| Compound | Space group | Case | Theory | Remark | Result | observed |
|---|---|---|---|---|---|---|
| orthorhombic Ge$_{2}$SeS | Pmc2$_{1}$ | - | rev-vdW-DF2 | - | lattice constant a 3.788 Å; b lattice parameter 4.348 Å; lattice parameter c 10.83 Å; D$_{calc}$ 4.773 g/cc; mean nearest-neighbor separation 2.485 Å; minimum first-shell coordination distance d$_{min}$ of Ge 2.432 Å | - |
| tetragonal SnHfO$_{4}$ | P-4m2 | - | SevenNet-0 (machine-learned potential) | - | average volume per atom 11.7 Å³/atom | - |
| monoclinic Ti$_{5}$ZrN$_{6}$ | C2/m | +2.4% [010] uniaxial strain | r2SCAN | - | density of states within about 0.4 eV of the Fermi energy 0.395 states/eV per atom | - |
| orthorhombic TaSrP$_{2}$Br | Ima2 | - | PET-OMAD-S (machine-learned potential) | without LO-TO splitting | highest optical phonon frequency at Γ 525 cm⁻¹ | - |
| cubic Be$_{2}$C | Fm-3m | - | AM05 | without LO-TO splitting | highest optical phonon frequency at Γ 713 cm⁻¹ | - |
| hexagonal TiSiO$_{4}$ | P6$_{3}$mc | - | r2SCAN+rVV10 | - | theoretical direct band gap 4.598 eV | - |
| tetragonal GaAgTe$_{2}$ | I-42d | - | PBEsol | - | average volume per atom 29.8 Å³/atom | volume 29.51 Å³/atom (diffraction) |
| trigonal Al$_{3}$Ga$_{3}$PAs$_{5}$ | P3m1 | lattice fixed to that of In$_{3}$Al$_{3}$PAs$_{5}$ | PET-OMat-S+D3(BJ) (machine-learned potential) | - | elastic constant C$_{44}$ 34.14 GPa; Voigt-Reuss-Hill Poisson ratio ν$_{VRH}$ 0.140; longitudinal wave velocity of the polycrystalline aggregate 4.878 km s⁻¹; S-wave velocity of the polycrystalline material 3.158 km s⁻¹; Debye temperature from elastic wave velocities 352.5 K | - |
| trigonal ZnS | P3m1 | - | HSE06@PBE | - | theoretical direct band gap 3.172 eV | ZnS (zincblende, F-43m): band gap 3.66 eV (300 K) |
| tetragonal Ag$_{4}$Ni$_{3}$ | I4/mmm | lattice fixed to that of Ni$_{3}$Cu$_{4}$ | vdW-DF-C09 | - | density of states within about 0.2 eV of the Fermi energy 0.744 states/eV per atom; spin polarization ratio near the Fermi energy -40.99 %; largest single-site spin moment (m$_{max}$) 0.322 μ_B | - |
| orthorhombic Al$_{5}$Cu$_{3}$ | Pmm2 | -1.5% [001] uniaxial strain | PBE | - | lattice constant a 3.795 Å; b lattice parameter 5.675 Å; lattice parameter c 5.352 Å; D$_{calc}$ 4.689 g/cc; mean nearest-neighbor separation 2.624 Å; minimum first-shell coordination distance d$_{min}$ of Cu 2.594 Å | - |
| cubic TiMg$_{2}$O$_{4}$ | Fd-3m | lattice fixed to that of Mg$_{2}$SiO$_{4}$ | PBEsol | - | static dielectric constant ε$_{0}$ 8.2 | unstrained TiMg2O4 (Fd-3m): static permittivity 16 (ceramic) |
| 2H-AlN | - | - | PBEsol0 | - | theoretical direct band gap 6.325 eV | band gap 6.28 eV (wurtzite, 300 K) |
| rhombohedral K$_{2}$ClBr | R-3m | - | PBEsol+D3(BJ) | - | formation enthalpy -2.07 eV atom⁻¹ | - |
| Nb$_{2}$SnTe$_{6}$ | - | two-dimensional crystal | PBEsol | - | mean nearest-neighbor separation 2.819 Å; z$_{max}$ − z$_{min}$ of the atomic positions 4.308 Å; lattice constant a 3.455 Å; b lattice parameter 22.31 Å; mean first-shell distance ⟨R⟩ for the Te site 3.067 Å | - |
| WTaSe4 | P-3m1 | - | rVV10 | - | theoretical band-gap energy 0.00 eV | - |
| orthorhombic Pb$_{2}$Pd$_{3}$FeSb$_{2}$ | Cmc2$_{1}$ | - | PBE | - | lattice constant a 8.242 Å; b lattice parameter 7.044 Å; lattice parameter c 11.62 Å | - |
| defect chalcopyrite ZnGa2Se4 | I-4 | - | GLLB-SC | - | theoretical direct band gap 2.402 eV | band gap 2.2 eV (defect chalcopyrite, 298 K, approximate) |
| monoclinic GeSi$_{3}$O$_{8}$ | C2 | -1.2% [010] uniaxial strain | rigid-ion Morse (force field) | - | average volume per atom 14.3 Å³/atom | - |
| tetragonal Pt$_{4}$SiGe$_{3}$ | I4mm | - | MACE-MPA-0 (machine-learned potential) | - | formation enthalpy -0.42 eV atom⁻¹ | - |
| Cd3ZnS4 | P-43m | -0.5% biaxial strain in the (001) plane | HSE06@PBE | - | theoretical band-gap energy 2.32 eV | - |
| CSi9 | Imm2 | - | PBEsol | - | average volume per atom 17.7 Å³/atom | - |
| hexagonal Fe$_{5}$Y | P6/mmm | -1% (0001) biaxial strain | PBEsol | - | lattice strain Δd/d$_{0}$ of the (0001) planes 0.632 % | - |
| hexagonal Rh$_{5}$B$_{4}$ | P6$_{3}$/mmc | under 10 GPa | r2SCAN | - | lattice constant a 3.294 Å; lattice parameter c 19.95 Å; D$_{calc}$ 9.877 g/cc; mean nearest-neighbor separation 2.107 Å; minimum first-shell coordination distance d$_{min}$ of Rh 2.057 Å; distance from Rh to its farthest first-shell neighbor 2.260 Å | Rh5B4 (hexagonal, P63/mmc) at ambient pressure: a = 3.306, c = 20.394 Å, density 9.6 g/cm³ (theoretical density from lattice) |